Calculated properties

| crystal | symmetry | case | observed | method | remark | result |
|---|---|---|---|---|---|---|
| Co$_2$CuAl$_4$ intermetallic | R$\bar{3}$m | - | - | HLE17 | - | density of states within about 0.2 eV of the Fermi level 0.363 states/eV per atom |
| S$_3$SeTiW | - | atomically thin sheet | - | r2SCAN+rVV10 | - | density of states within about 0.2 eV of the Fermi level 0.464 states/eV per atom |
| MgTiFe$_4$ intermetallic | F$\bar{4}$3m | +0.5% uniaxial deformation along [111] | - | r2SCAN+rVV10 | doubtful | density of states within about 0.2 eV of the Fermi level 0.979 states/eV per atom; spin polarisation near the Fermi level -65.33 %; largest spin moment on one atom 2.501 μB; orbital moment of the most magnetic element 0.047 μB; energy relative to the unstrained cell 0.175 meV/atom; uniaxial stress, positive in tension 0.972 GPa |
| Y$_2$Ag intermetallic | P$\bar{6}$2m | - | - | SCAN+rVV10 | - | density of states within about 0.2 eV of the Fermi level 0.666 states/eV per atom |
| Ru$_3$Ni intermetallic | Pmm2 | +1.5% biaxial strain in (001), no Poisson relaxation | - | r²SCAN | - | density of states within about 0.2 eV of the Fermi level 1.015 states/eV per atom; mean Fermi velocity 3.581 10⁵ m/s; energy relative to the unstrained cell 12.16 meV/atom; mean in-plane stress, positive in tension 10.14 GPa |
| CrCl$_3$ (chromium(III) chloride) | Pm$\bar{3}$m | - | CrCl3 (hexagonal): ordered moment = 2.7 μB (for Cr, neutron diffraction) | r2SCAN-L | - | density of states within about 0.2 eV of the Fermi level 1.450 states/eV per atom; mean Fermi velocity 1.416 10⁵ m/s; spin polarisation near the Fermi level 98.77 %; largest spin moment on one atom 3.988 μB |
| tantalum titanium carbide TaTi$_2$C$_2$ | P6$_3$/mmc | - | - | LDA | - | density of states within about 0.2 eV of the Fermi level 0.642 states/eV per atom |
| Y4RhTe3 | Cmmm | - | - | PBEsol | - | density of states within about 0.2 eV of the Fermi level 0.680 states/eV per atom |
| copper titanium antimonide CuTi$_2$Sb$_3$ | P$\bar{4}$m2 | - | - | HSE06 | - | density of states within about 0.2 eV of the Fermi level 0.382 states/eV per atom |
| CSbV$_2$ | P6$_3$/mmc | (0001) biaxial strain, ε = +1.5% | - | HSE06 | - | density of states within about 0.2 eV of the Fermi level 0.591 states/eV per atom; energy relative to the unstrained cell 6.585 meV/atom; mean in-plane stress, positive in tension 5.059 GPa |
| Co$_3$Pd$_2$Ni$_3$ intermetallic | P3m1 | - | - | PBEsol | - | density of states within about 0.2 eV of the Fermi level 1.150 states/eV per atom; spin polarisation near the Fermi level -70.58 %; largest spin moment on one atom 1.855 μB |
| orthorhombic CaRhSe3 (calcium rhodium selenide) | Cmcm | (001)-plane biaxial strain: +2%, cell clamped out of plane | - | PBEsol | - | density of states within about 0.2 eV of the Fermi level 0.520 states/eV per atom; energy relative to the unstrained cell 7.966 meV/atom; mean in-plane stress, positive in tension 3.078 GPa |
| Nb$_2$VCr intermetallic | P4/mmm | at the lattice parameters of Nb$_2$VMo | - | WC | - | density of states within about 0.2 eV of the Fermi level 1.507 states/eV per atom; mean Fermi velocity 3.753 10⁵ m/s |
| Ir$_4$ZnGa$_3$ intermetallic | R$\bar{3}$m | - | - | r²SCAN | - | density of states within about 0.2 eV of the Fermi level 0.147 states/eV per atom |
| lanthanum ruthenium iron oxide LaRu$_2$FeO$_6$ | R3 | (0001) biaxial strain, ε = -2.4% | - | r²SCAN | - | density of states within about 0.2 eV of the Fermi level 0.393 states/eV per atom; spin polarisation near the Fermi level -98.86 %; largest spin moment on one atom 3.933 μB; energy relative to the unstrained cell 9.623 meV/atom; mean in-plane stress, positive in tension -5.357 GPa |
| Ba$_4$Mg$_3$Cu intermetallic | P4/mmm | - | - | HSE06 | - | density of states within about 0.2 eV of the Fermi level 0.941 states/eV per atom |
| Mo2NiCuAl4 | Amm2 | - | - | PBEsol | - | density of states within about 0.2 eV of the Fermi level 0.637 states/eV per atom |
| mercury bismuth antimonide HgBiSb | C2/m | - | - | HSE06 | - | density of states within about 0.2 eV of the Fermi level 0.250 states/eV per atom |
| Ga$_2$SSe$_2$ | R3m | - | - | r2SCAN+rVV10 | - | density of states within about 0.2 eV of the Fermi level 0.166 states/eV per atom |
| PtCoO2 | R-3m | +3% uniaxial strain along [0001] | - | WC | - | density of states within about 0.2 eV of the Fermi level 0.279 states/eV per atom; mean Fermi velocity 4.555 10⁵ m/s |
| MnNi6Ga | P4/mmm | -0.8% uniaxial strain along [001] | - | LAK | - | density of states within about 0.2 eV of the Fermi level 0.422 states/eV per atom; spin polarisation near the Fermi level -26.90 %; largest spin moment on one atom 3.715 μB |
| Ti4Mn3Rh | P4/mmm | - | - | r2SCAN-L | - | density of states within about 0.2 eV of the Fermi level 0.860 states/eV per atom |
| BDyPRu$_2$ | Cmcm | - | - | PBEsol | - | density of states within about 0.2 eV of the Fermi level 1.661 states/eV per atom; spin polarisation near the Fermi level -70.85 %; largest spin moment on one atom 4.762 μB |
| V3WFe2 | P4/mmm | - | - | PBEsol | - | density of states within about 0.2 eV of the Fermi level 1.048 states/eV per atom; spin polarisation near the Fermi level 33.01 %; largest spin moment on one atom 0.945 μB |
| cadmium zinc gallium nitride Cd$_4$ZnGaN$_2$ | P$\bar{6}$m2 | - | - | MS0 | - | density of states within about 0.2 eV of the Fermi level 0.317 states/eV per atom |
| calcium zinc oxide Ca$_3$ZnO | Pm$\bar{3}$m | - | - | r²SCAN | - | density of states within about 0.2 eV of the Fermi level 0.555 states/eV per atom; elastic constant C44 44.08 GPa |
| barium rhodium tungsten oxide BaRhWO$_6$ | P312 | - | - | WC | - | density of states within about 0.2 eV of the Fermi level 0.507 states/eV per atom; spin polarisation near the Fermi level -81.17 %; largest spin moment on one atom 0.596 μB |
| perovskite O$_3$SrV | - | - | - | PBEsol | - | density of states within about 0.2 eV of the Fermi level 0.317 states/eV per atom; spin polarisation near the Fermi level 10.30 % |
| Cd4CuO5 | I4/m | - | - | r²SCAN | - | density of states within about 0.2 eV of the Fermi level 0.100 states/eV per atom; spin polarisation near the Fermi level -89.88 %; largest spin moment on one atom 0.648 μB |
| γ′-tetracobalt nitride | - | -2% uniaxial deformation along [001] | Co4N (Pm-3m): ordered moment = 1.43 μB (film, for Co, 300 K, XMCD) | MS-PBEl | - | density of states within about 0.2 eV of the Fermi level 0.758 states/eV per atom; spin polarisation near the Fermi level -69.05 %; largest spin moment on one atom 2.041 μB |
| iridium palladium germanide IrPd$_2$Ge$_4$ | P$\bar{1}$ | -1% uniaxial deformation along [001] | - | r²SCAN | - | density of states within about 0.2 eV of the Fermi level 0.296 states/eV per atom; energy relative to the unstrained cell 0.752 meV/atom; uniaxial stress, positive in tension -1.509 GPa |
| Cr4Zn2CP | P-3m1 | - | - | HSE06 | doubtful: it relaxed to a cell whose proportions differ from the given one's by over 8% | density of states within about 0.2 eV of the Fermi level 0.299 states/eV per atom; spin polarisation near the Fermi level -21.63 %; largest spin moment on one atom 3.269 μB |